DFT results

Formula & Symmetry & Case & Theory & Remark & Result & measured \\
\hline
gadolinium pyrosilicate (Gd$_2$Si$_2$O$_7$) & P2$_1$/c & Se interstitial defect (Se$_{i}$) & DFT (r2SCAN) & - & volume that one added Se atom takes up 65.8 Å³; change of the cell's net moment with one Se atom added 0.00 μB & - \\
CaNi$_5$Zn$_7$ & Imm2 & (001) slab, non-spin-polarized & DFT (r2SCAN) & - & surface energy 1.31 J/m2 & - \\
Li$_2$HgSiSe$_4$ & I$\bar{4}$2m & face: (0 0 1) & a learned potential, on slabs that it relaxed and DFT didn't & - & mean surface energy of the equilibrium shape, from slabs that a learned potential relaxed and DFT didn't 0.50 J/m²; share of the equilibrium shape on its main form of face, from slabs that a learned potential relaxed and DFT didn't 58 %; flatness of the equilibrium shape, from slabs that a learned potential relaxed and DFT didn't 1; elongation of the equilibrium shape, from slabs that a learned potential relaxed and DFT didn't 1; sphericity of the equilibrium shape, from slabs that a learned potential relaxed and DFT didn't 0.94; share of the equilibrium shape on {001}, from slabs that a learned potential relaxed and DFT didn't 14.5 % & - \\
YBiV2O8 & I-4m2 & - & HSE06 (on a learned potential's structures, which DFT didn't relax again where its forces were small, with any size correction from that potential's own relaxations, and in HSE06's lattice) & - & migration barrier for interstitial Cu along the easiest path, by HSE06 0.064 eV & - \\
silver nitrate (AgNO$_3$) & R3c & - & DFT (r2SCAN) & - & volume 12.6 Å³/atom & AgNO3 (Pbca): volume 12.97 Å³/atom (diffraction) \\
Y$_3$SiN$_2$ & Pmmn & - & r2SCAN+rVV10 & - & shear modulus 72 GPa; Young's modulus 180 GPa & - \\
BiCu$_3$Se$_4$ & I$\bar{4}$2m & (110) slab & DFT (r2SCAN) & - & surface energy 0.30 J/m2 & - \\
PtSe4 & P21/c & - & r2SCAN+rVV10 & - & formation energy -0.20 eV/atom & - \\
Fe$_{47}$ZnGe$_{16}$ & I4/mmm & - & DFT (r2SCAN) & - & bulk modulus 162 GPa & - \\
Ti$_2$NCl$_2$ MXene & - & - & DFT (r2SCAN) & - & volume 15.8 Å³/atom & - \\
ReCo$_5$Al$_4$ & P4/mmm & - & DFT (r2SCAN) & - & formation energy -0.39 eV/atom & - \\
WC-type zirconium monotelluride & - & (11$\bar{2}$0) slab & DFT (r2SCAN) & - & surface energy 1.11 J/m2 & - \\
Na3Au3Bi2 & R-3m & - & r2SCAN+rVV10 & - & bulk modulus 35 GPa & - \\
NaInW2O8 & P2/c & - & r2SCAN+rVV10 & - & volume 12.1 Å³/atom & volume 12.27 Å³/atom (diffraction) \\
SrNiSn$_4$ & Cmcm & - & r2SCAN+rVV10 & - & shear modulus 19 GPa; Young's modulus 52 GPa & - \\
Na3YBr6 & P21/c & - & r2SCAN+rVV10 & - & density 3.69 g/cm³; energy above competing phases 7 meV/atom; cohesive energy 3.59 eV/atom & - \\
Sr$_4$BiAsO & I4mm & - & r2SCAN+rVV10 & - & volume 29.5 Å³/atom & - \\
orthorhombic BiSbSe3 & Pnma & interstitial S & the study of a defect in HSE06 (with r2SCAN+rVV10's lattice and size correction) & - & defect's donor level by HSE06, below the conduction-band bottom 1.00 eV; defect's acceptor level by HSE06, above the valence-band top 1.23 eV; defect's deepest level by HSE06, from the nearer band edge 0.44 eV & - \\
Lu$_2$Au$_2$Sn & P4/mbm & (310) slab & DFT (r2SCAN) & - & surface energy 1.15 J/m2 & - \\
Sc5N4 & R-3m & - & DFT (r2SCAN) & - & formation energy -1.94 eV/atom & - \\
lanthanum gallium garnet (La$_3$Ga$_5$O$_{12}$) & Ia$\bar{3}$d & Cr-for-Ga substitution (Cr$_{Ga}$) & the study of a defect (r2SCAN, against HSE06's band edges) & - & defect's formation energy in mid-gap, under the growth that favours it 0.04 eV; defect's formation energy in mid-gap on its cheapest site, under the growth that favours it 0.04 eV & - \\
tungsten tetraboride (WB$_4$) & P6$_3$/mmc & - & DFT (PBEsol) & - & density 9.23 g/cm³; energy above competing phases -11 meV/atom; states at Fermi level 0.10 per eV per atom & - \\
CaTa$_{11}$N$_{12}$ & R32 & - & DFT (r2SCAN) & the magnetic order is undecided & magnetic moment 0.11 μB/atom & - \\
WNi$_3$ & Pmmn & (021) slab, non-spin-polarized & DFT (r2SCAN) & - & surface energy 2.71 J/m2 & - \\